{"compound": "CoNi5", "space_group": "P-6m2", "method": "DFT (r2SCAN)", "bulk modulus [GPa]": 218}
{"compound": "ScTiTaOs4Al", "space_group": "P4/mmm", "method": "DFT (PBEsol)", "bulk modulus [GPa]": 255}
{"compound": "Ba16CrV7F48", "space_group": "P-1", "method": "r²SCAN+U", "bulk modulus [GPa]": 40}
{"compound": "AgCu2PtO4", "space_group": "Pnnm", "method": "DFT (r2SCAN)", "bulk modulus [GPa]": 152}
{"compound": "Cs3Ga2SiAsTe5", "space_group": "P-1", "method": "r²SCAN+rVV10", "bulk modulus [GPa]": 14}
{"compound": "La5NiBi3", "space_group": "P-62m", "method": "DFT (r2SCAN)", "bulk modulus [GPa]": 53}
{"compound": "K3GdSc2O6", "space_group": "C2/m", "method": "DFT (r2SCAN)", "bulk modulus [GPa]": 99}
{"compound": "α-AlAsO4", "method": "r²SCAN+rVV10", "bulk modulus [GPa]": 38, "expt.": "bulk modulus 36 GPa (low-quartz type, single crystal, single-crystal X-ray diffraction in diamond-anvil cell)"}
{"compound": "FeRhSn", "space_group": "F-43m", "method": "DFT (r2SCAN)", "bulk modulus [GPa]": 138}
{"compound": "MnCoB2", "space_group": "P-1", "method": "DFT (r2SCAN)", "bulk modulus [GPa]": 268}
{"compound": "ScHf6Pt7Ge7", "space_group": "Imm2", "method": "DFT (r2SCAN)", "bulk modulus [GPa]": 158}
{"compound": "CrVN2", "space_group": "P-6m2", "method": "DFT (r2SCAN)", "bulk modulus [GPa]": 282}
{"compound": "CsKPd", "space_group": "Pnma", "method": "DFT (r2SCAN)", "bulk modulus [GPa]": 11}
{"compound": "Y6Mg3O2N2Se6F2", "space_group": "P-1", "method": "r²SCAN+rVV10", "bulk modulus [GPa]": 80}
{"compound": "ScMg2Rh2", "space_group": "I4/mmm", "method": "DFT (r2SCAN)", "bulk modulus [GPa]": 90}
{"compound": "Sc2Th2CN3", "space_group": "R-3m", "method": "DFT (r2SCAN)", "bulk modulus [GPa]": 165}